PET-OMAD-S+D3(BJ) (machine-learned potential) run on WSSe (P-6m2), P-6m2 atomic arrangement with 30% mixed pairs finished: mean atomic volume = 18 Å³/atom
CHGNet 0.3.0 (machine-learned potential) run on neodymium cuprate (I4/mmm), (001) in-plane biaxial strain of -1.5% finished: mean atomic volume = 14 Å³/atom [experiment: unstrained Nd2CuO4 (I4/mmm): volume = 13.45 Å³/atom (20 K, diffraction)]
SevenNet-l3i5 (machine-learned potential) run on NbTi2N3 (Immm) finished: mean atomic volume = 10 Å³/atom
r²SCAN run on Ru5Nb2Ta2Ti (P4/mmm) finished: mean atomic volume = 16 Å³/atom
PET-MAD-S 1.6 (machine-learned potential) run on double perovskite LiSr2ReO6 (Fm-3m), +2% uniaxial strain along [111] finished: mean atomic volume = 12 Å³/atom
GFN1-xTB (tight binding) run on wurtzite BAs (P63mc), -1.2% biaxial strain in the (0001) plane finished: mean atomic volume = 13 Å³/atom [experiment: unstrained BAs (F-43m): volume = 13.63 Å³/atom (diffraction)]
GGA-PBEsol run on TiSi2C2Sn (P3m1), 4 GPa finished: mean atomic volume = 14 Å³/atom
rev-vdW-DF2 run on NiAs-type platinum monobismuthide (P63/mmc), 1.5 GPa finished: mean atomic volume = 24 Å³/atom [experiment: PtBi (P63/mmc) at ambient pressure: volume = 22.13 Å³/atom (diffraction)]
LDA run on marcasite FeS2 (Pnnm) finished: mean atomic volume = 13 Å³/atom [experiment: volume = 13.61 Å³/atom (diffraction)]
GGA-PBEsol run on H2CdGeO4 (Pm), (001) in-plane biaxial strain of -0.5% finished: mean atomic volume = 9 Å³/atom
MEAM (force field) run on Fe3Co2Mn (P-3m1), +2% biaxial strain in the (10-10) plane finished: mean atomic volume = 12 Å³/atom
PET-OMAD-S (machine-learned potential) run on rutile vanadium dioxide (P42/mnm), (001) in-plane biaxial strain of +1% finished: mean atomic volume = 10 Å³/atom [experiment: unstrained VO2 (P42/mnm): volume = 9.77 Å³/atom (diffraction)]
PET-MAD-S 1.6+D3(BJ) (machine-learned potential) run on InGa5N6 (P31m), -2% biaxial strain in the (10-10) plane finished: mean atomic volume = 12 Å³/atom
LDA run on GaInO3 (C2/m) finished: mean atomic volume = 11 Å³/atom [experiment: GaInO3 (P63/mmc): volume = 11.42 Å³/atom (diffraction)]
PET-OMAD-S (machine-learned potential) run on ScNi6AsP3 (P-6m2) finished: mean atomic volume = 12 Å³/atom
r2SCAN+rVV10 run on boron nitride (P-6m2), (0001) in-plane biaxial strain of +1.5% finished: mean atomic volume = 9 Å³/atom [experiment: unstrained BN (F-43m): volume = 5.91 Å³/atom (diffraction)]